* TaNbMoP3 (R3): TM V/N 15.1 A^3/atom
* Al5NAs3Sb (Cm): HSE06 V/N 20.8 A^3/atom
* MgO2 (Pa-3), -3% uniaxial strain along [001]: HSE06 V/N 9.3 A^3/atom
* PdPtTiMg (F-43m, No. 216): PBEsol V/N 15.3 A^3/atom
* InSc2BN4 (Pm, No. 6): HSE06 V/N 12.3 A^3/atom
* molybdenum phosphide (Fm-3m, No. 225): MS1 V/N 15.0 A^3/atom; vs experiment: MoP (P-6m2): volume = 14.35 Å³/atom (diffraction)
* Al3CuRh2 (Cmmm, No. 65): PET-OMat-S (machine-learned potential) V/N 13.5 A^3/atom
* ordered HgS0.4Se0.4Te0.2 (R3m, No. 160): PET-MAD-S 1.6 (machine-learned potential) V/N 29.4 A^3/atom
* SnIn2STe2 (P3m1, No. 156): r2SCAN V/N 28.7 A^3/atom
* ordered Zn0.5Hg0.5Se0.75Te0.25 (P3m1, No. 156): LDA V/N 26.0 A^3/atom
* B2NP (P-4m2, No. 115), +1.5% (110) biaxial strain: GFN1-xTB (tight binding) V/N 8.9 A^3/atom
* CuPd2Sc (I4/mmm, No. 139): PET-OMat-S (machine-learned potential) V/N 15.5 A^3/atom